Calculated properties

Calculations on ZrWIr6 (P4/mmm) with DFT (LDA) yield a volume per atom of 14.5 A^3/atom.

Calculations on GeTe₄Zn₂ (I-42m) (+0.75% axial strain in the [100] direction) with MACE-MPA-0+D3(BJ) (machine-learned potential) yield a volume per atom of 29.8 A^3/atom.

With PET-OMat-S (machine-learned potential), we obtain for FeNiZr₄ (P4/mmm) a volume per atom of 18.4 A^3/atom.

With DFT (PBEsol), we obtain for Ag₂MgNi₃ (P-3m1) a volume per atom of 13.4 A^3/atom.

With HSE03, we obtain for Nb2Ti2CN2 (Imm2) a volume per atom of 11.5 A^3/atom.

Calculations on ordered Sc₀.₂₅In₀.₅Al₀.₂₅N (I-4) with DFT (PBEsol) yield a volume per atom of 13.8 A^3/atom.

With r2SCAN+SOC, we obtain for AgSSeY (Cmm2) a volume per atom of 23.2 A^3/atom.

Calculations on Cl₄Cs₂I₂Th (C2/m) with SevenNet-0+D3(BJ) (machine-learned potential) yield a volume per atom of 38.2 A^3/atom.

With HISS, we obtain for ZnSnBi2 (I-42d) a volume per atom of 34.1 A^3/atom.

With DFT (r2SCAN), we obtain for K2PdS3 (C2/m) a volume per atom of 23.5 A^3/atom.

With DFT (PBEsol), we obtain for BeCu₂GeS₄ (I-42m) a volume per atom of 16.8 A^3/atom.

Experimentally, MgO4V2 (Fd-3m) has a volume of 10.66 Å³/atom (diffraction). Calculations on spinel MgO₄V₂ (Fd-3m) with DFT (PBEsol) (remark: not the ground state) yield a volume per atom of 10.4 A^3/atom.

With DFT (PBEsol), we obtain for AgLiIn2Se4 (I-4) a volume per atom of 26.5 A^3/atom.

Calculations on HfNbN (Pmn21) with r2SCAN+SOC yield a volume per atom of 14.3 A^3/atom.

With AM05, we obtain for PdPtTi₄ (P4/mmm) a volume per atom of 15.5 A^3/atom.

With DFT (PBEsol), we obtain for CdMg₂Sc₆Zn₃ (Cmmm) a volume per atom of 20.0 A^3/atom.